Simulation summary

silver hexathiohypodiphosphate (Ag2PS3) in P-31m; r²SCAN+D4; atomic volume 22.4 Å^3/atom; vs observed: Ag2PS3 (P212121): volume 20.21 Å³/atom (diffraction)
Cs1 F6 V2 in Imma; r²SCAN+rVV10; atomic volume 15.7 Å^3/atom
O4 Pb1 Zr1 in P2/c; DFT (r2SCAN); atomic volume 13.1 Å^3/atom
Ag1 Ge1 In1 S4 in I-4; r²SCANh; atomic volume 23.5 Å^3/atom
Ca4 Ga3 in P4/mmm; DFT (r2SCAN); atomic volume 27.9 Å^3/atom
Au3 Bi1 I6 in C2/m; r²SCAN+rVV10; atomic volume 36.7 Å^3/atom
C1 Ge1 Ta1 V1 in P-6m2; DFT (r2SCAN); atomic volume 13.0 Å^3/atom
Co7 Fe1 Mn4 Si4 in Amm2; DFT (r2SCAN); atomic volume 10.8 Å^3/atom
Fe2 Re1 V1 in F-43m; DFT (r2SCAN); atomic volume 12.8 Å^3/atom
F11 Fe2 Rb7 in Cmmm; r²SCAN+U; atomic volume 19.3 Å^3/atom
Eu1 Ga2 Pd1 in Cmcm; DFT (r2SCAN); atomic volume 20.3 Å^3/atom
K2 Pt3 S4 in Fmmm; DFT (r2SCAN); atomic volume 24.0 Å^3/atom
Al7 Ir6 Si5 in Cm, spin polarisation off; DFT (r2SCAN); atomic volume 14.7 Å^3/atom
Ba1 P2 S4 Si3 in P1; r²SCAN+rVV10; atomic volume 22.2 Å^3/atom
Al1 F6 Lu1 in R-3; r²SCAN0; atomic volume 14.4 Å^3/atom
KPdS2 in C2/m; r²SCAN+rVV10; atomic volume 22.6 Å^3/atom
KRhS2 in R-3m; DFT (PBE); atomic volume 20.3 Å^3/atom
CsPdF5 in P21; r²SCAN+rVV10; atomic volume 16.8 Å^3/atom
Fe1 H1 La1 Si1 in P4/nmm; DFT (r2SCAN); atomic volume 16.6 Å^3/atom
Au1 Cu2 Sn1 in Pmmn; DFT (r2SCAN); atomic volume 15.7 Å^3/atom
NbSeI in F-43m; rev-vdW-DF2; atomic volume 26.3 Å^3/atom; vs observed: volume 26.11 Å³/atom (diffraction)
B2 K1 O6 Ta1 in Cc; hybrid DFT (HSE06); atomic volume 13.7 Å^3/atom
Co2 Mg1 Ni2 Y1 in Imm2; DFT (r2SCAN); atomic volume 14.3 Å^3/atom
Lu1 Te3 Tl1 Zn1 in Cmcm; r²SCAN+rVV10; atomic volume 30.6 Å^3/atom
hexagonal zinc telluride in P63mc; HSEsol; atomic volume 28.0 Å^3/atom; vs observed: volume 27.59 Å³/atom (diffraction)
Ca1 Cd3 Na1 Tl1 in P63mc; DFT (r2SCAN); atomic volume 25.4 Å^3/atom
Ir1 Mn1 Os3 Ti3 in R-3m; DFT (r2SCAN); atomic volume 14.4 Å^3/atom
bismuth chromite (BiCrO3) in C2/c; DFT (PBE); atomic volume 12.1 Å^3/atom; vs observed: volume 11.77 Å³/atom (80 K, diffraction)
Ba4Sr8Au3 in P-3m1; DFT (r2SCAN); atomic volume 50.4 Å^3/atom
Cl6 Mo1 Na1 V1 in R3; r²SCAN+U; atomic volume 23.3 Å^3/atom
SrRu2O6 in Pmn21; DFT (r2SCAN); atomic volume 12.4 Å^3/atom
O6 Tc2 Ti1 in P-31m; DFT (r2SCAN); atomic volume 10.5 Å^3/atom